DFT results

| Crystal | Symmetry | Case | Theory | Remark | Result | measured |
|---|---|---|---|---|---|---|
| AgF2 | - | (010)-cut slab, about 11 Å thick, with I for the outermost F | PBEsol | - | work function 5.00 eV | - |
| CaPb2Br6 | - | sheet | HSE06 | - | electron affinity 3.64 eV | - |
| Cd3Zn3S5Se | P1, triclinic | neutral interstitial Se, 24-atom cell | r2SCAN | - | largest shift of a host atom 1.234 Å | - |
| La6Bi2AsTe3 | P-1, triclinic | - | HSE06 | - | density of states within about 0.4 eV of the Fermi level 0.344 states/eV per atom | - |
| Cu2InSi | P21/m | (001) surface, 12.5 Å film | MACE-MPA-0 (machine-learned potential) | - | surface energy 0.49 J/m² | - |
| tetragonal Pt3Al | P4/mbm, tetragonal | Rh substituting for Pt (site 3 of 3), 1 in 24 | PBEsol | - | substitution energy 0.28 eV | - |
| tetradymite-type Bi2Se2Te | - | P substituting for Se, 1 in 14 | HSEsol | doubtful: the k-mesh, or the interpolation on it, may be too coarse | computed widest gap near the Fermi level 0.781 eV; net spin moment of the cell 1 μB | undoped Bi2Se2Te (alloy, R-3m): band gap = 0.25 eV (ARPES at 10-80 K) |
| CaBi2S4 | R-3m, rhombohedral | - | vdW-DF2 | - | computed band gap 1.16 eV | - |
| TiGe2 | P6222, hexagonal | (0001) face, 11.3 Å film | rVV10 | doubtful: it includes the strain energy of another functional's geometry | surface energy 1.51 J/m² | - |
| AsPN2F4 | Cm, monoclinic | - | rVV10 | doubtful | hole mass (harmonic mean over directions) 3.089 m_e | - |
| AgAs2 | P21/c, monoclinic | - | sX-LDA | - | computed widest gap near the Fermi level 0.733 eV; computed gap between filled and empty levels 0.733 eV | - |
| Sc8Te3S5Se2 | P1, triclinic | - | r2SCAN | - | density 4.348 g/cm³; mean distance to the nearest neighbour 2.644 Å; lattice constant a 6.684 Å; lattice constant b 7.667 Å; lattice constant c 8.653 Å; mean distance from Te to its 4 nearest neighbours 2.855 Å | - |
| Fe3Co3Ni4 | P3m1, trigonal | Cu substituting for Ni (next to 3 Fe and 9 Ni), 6.25% Cu | PBEsol | - | lattice constant a 2.462 Å; lattice constant c 20.21 Å; mean distance from the doped site to its 12 nearest neighbours 2.472 Å; change in volume per atom 0.209 % | - |
| In2ZrCl6 | C2/m, monoclinic | (001) face, 5.7 Å film | r2SCAN | - | computed smallest direct gap 3.022 eV | - |
| Ti3TaRu2 | P4/mmm, tetragonal | (110) face, 8.6 Å film | PBEsol | - | computed band gap 0.00 eV | - |
| LaNi4Si2 | I4/mcm | - | PET-OMat-S (machine-learned potential) | - | shear modulus (Hill average) 28.05 GPa; Young's modulus (Hill average) 79.00 GPa; elastic constant C11 242.3 GPa; elastic constant C12 110.1 GPa; elastic constant C13 72.85 GPa; elastic constant C33 296.9 GPa | - |